When Hf3Ni3Sb4 (I-43d) is calculated with DFT (PBE), the a is 9.082 Å. As measured, it has a = 9.016 Å (Guinier powder X-ray diffraction).
We ran DFT (PBE) on ordered Li3P0.5As0.5 (P-6m2, No. 187) and found that its a is 4.315 Å, its lattice constant c is 7.701 Å, its volumetric mass density is 1.973 g/cm^3, its mean nearest-neighbor separation is 2.507 Å, its d_min(As–first shell) is 2.491 Å and its distance from arsenic to the furthest atom in its first coordination sphere is 2.812 Å.
We ran SevenNet-l3i5 (machine-learned potential) on Ni6GaSn (P-6m2) (+3.6% biaxial strain in the (0001) plane) and found that its volume per atom is 12.7 A^3/atom.
When LuAgSe2 (P212121) (+2.4% uniaxial strain along [100]) is calculated with r2SCAN meta-GGA, the volume per atom is 24.2 A^3/atom.
When a freestanding sheet of YCI (-1.2% in-plane biaxial strain) is calculated with revPBE, the near-Fermi-level density of states (DOS, window half-width ≈ 0.2 eV) is 0.298 states/eV per atom.
When YN (P63/mmc, No. 194) is calculated with HSE06 hybrid DFT, the calculated energy gap is 1.71 eV. Experimentally, YN (Fm-3m) has a band gap of 1.5 eV.
We ran MACE-MPA-0 (machine-learned potential) on KYSn2O6 (P4/mmm, No. 123) and found that its bulk elastic modulus is 153 GPa.
When Janus SnSSe (P3m1) is calculated with B3PW91, the calculated energy gap is 1.82 eV. Experimentally, SnSSe (alloy, P-3m1) has a band gap of 1.59 eV (nanostructure, diffuse reflectance).
When HfWN2 (P-6m2, No. 187) is calculated with MACE-MPA-0 (machine-learned potential), the formation enthalpy is -0.77 eV/atom.
We ran MACE-MPA-0 (machine-learned potential) on Gd2CuO4 (I4/mmm, No. 139) ((001) plane strained biaxially by +3%) and found that its volume per atom is 13.6 A^3/atom. As measured, unstrained Gd2CuO4 (I4/mmm) has a volume of 12.75 Å³/atom (diffraction).
We ran DFT (PBE) on ordered Sn0.8Ge0.2S0.6Te0.4 (R3m, No. 160) ((0001) plane strained biaxially by -1%) and found that its elastic strain energy is 1.196 meV per atom and its mean biaxial stress (tension positive) is -0.653 GPa.
We ran DFT (PBEsol) on ordered Cs0.5K0.5F (R-3m, No. 166) (external pressure of 2 GPa) and found that its volume per atom is 21.1 A^3/atom.